{"compound": "Na2LiWO3H3", "space_group": "R3", "method": "DFT (LDA)", "remark": "doubtful: it includes the strain energy of another functional's geometry", "enthalpy of formation [eV atom⁻¹]": -1.46}
{"compound": "Nb2Ru5Al", "space_group": "Pmmm", "method": "DFT-r2SCAN", "enthalpy of formation [eV atom⁻¹]": -0.30}
{"compound": "HfTa5Si4", "space_group": "P4/m", "method": "PET-OMat-S (machine-learned potential)", "enthalpy of formation [eV atom⁻¹]": -0.61}
{"compound": "Sr2SiO4", "space_group": "I4/mmm", "method": "DFT-r2SCAN", "enthalpy of formation [eV atom⁻¹]": -3.10, "measured": "Sr2SiO4 (orthorhombic, Pnma): formation enthalpy -2305 kJ/mol, or -3.413 eV/atom (298 K)"}
{"compound": "CuRh2Te4", "space_group": "Fd-3m", "method": "DFT (LDA)", "enthalpy of formation [eV atom⁻¹]": -0.27}
{"compound": "MgHfZnCd", "space_group": "Cm", "method": "DFT-r2SCAN", "enthalpy of formation [eV atom⁻¹]": -0.10}
{"compound": "CdI2-type SnSe2", "method": "PBEsol+D3(BJ)", "remark": "doubtful: it includes the strain energy of another functional's geometry", "enthalpy of formation [eV atom⁻¹]": -0.36, "measured": "formation enthalpy -0.43 eV/atom (298 K, thermochemical tables)"}
{"compound": "titanite-type CaSi2O5", "space_group": "C2/c", "method": "vdW-DF-cx", "remark": "doubtful: it includes the strain energy of another functional's geometry", "enthalpy of formation [eV atom⁻¹]": -3.17, "measured": "CaSi2O5 (P-1): formation enthalpy -2483 kJ/mol, or -3.217 eV per atom (by high-temperature oxide melt calorimetry)"}
{"compound": "W2TaS4Te2", "space_group": "P3m1", "method": "rev-vdW-DF2", "enthalpy of formation [eV atom⁻¹]": -0.65}
{"compound": "CrSn2O6", "space_group": "P42/mnm", "method": "DFT-r2SCAN", "enthalpy of formation [eV atom⁻¹]": -1.92}
{"compound": "Ag5Se2Cl", "space_group": "C2/m", "method": "DFT-r2SCAN", "enthalpy of formation [eV atom⁻¹]": -0.22}
{"compound": "ordered Sb2Se0.5Te2.5", "space_group": "Imm2", "method": "DFT (LDA)", "remark": "doubtful: it includes the strain energy of another functional's geometry", "enthalpy of formation [eV atom⁻¹]": -0.01}
{"compound": "SnSiO3", "space_group": "P2/c", "method": "DFT (LDA)", "remark": "doubtful: it includes the strain energy of another functional's geometry", "enthalpy of formation [eV atom⁻¹]": -2.51}
{"compound": "Co3Ge2Se2", "space_group": "R-3m", "method": "DFT-PBEsol", "enthalpy of formation [eV atom⁻¹]": -0.16}
{"compound": "ZrTiAs2Se2", "space_group": "C2/c", "method": "vdW-DF-cx", "remark": "doubtful: it includes the strain energy of another functional's geometry", "enthalpy of formation [eV atom⁻¹]": -1.09}
{"compound": "C6H12Cl2HgN4Te3", "space_group": "P-1", "method": "r²SCAN+D3(BJ)", "enthalpy of formation [eV atom⁻¹]": -0.11}
{"compound": "Hg4ZnSe4Te", "space_group": "Imm2", "method": "GAM", "enthalpy of formation [eV atom⁻¹]": -0.13}
{"compound": "V2Ga3", "space_group": "P-1", "method": "PET-MAD-S 1.6 (machine-learned potential)", "enthalpy of formation [eV atom⁻¹]": -0.18}
{"compound": "Li3VSe4", "space_group": "Imm2", "method": "BEEF-vdW", "remark": "doubtful: it includes the strain energy of another functional's geometry", "enthalpy of formation [eV atom⁻¹]": -0.83}
{"compound": "TiWCo2Si4", "space_group": "P2/m", "method": "DFT-PBEsol", "enthalpy of formation [eV atom⁻¹]": -0.44}
{"compound": "SnPbSSe", "space_group": "Pmmn", "method": "DFT-HSE06", "remark": "doubtful: it includes the strain energy of another functional's geometry", "enthalpy of formation [eV atom⁻¹]": -0.45}
{"compound": "FeCoPtPd", "space_group": "Pmmm", "method": "DFT (LDA)", "remark": "doubtful: it includes the strain energy of another functional's geometry", "enthalpy of formation [eV atom⁻¹]": -0.04}
{"compound": "NbRuSi", "space_group": "Pnma", "method": "DFT-PBEsol", "enthalpy of formation [eV atom⁻¹]": -0.72}
{"compound": "MgPb2Zn3Te6", "space_group": "P3m1", "method": "SevenNet-l3i5 (machine-learned potential)", "enthalpy of formation [eV atom⁻¹]": -0.44}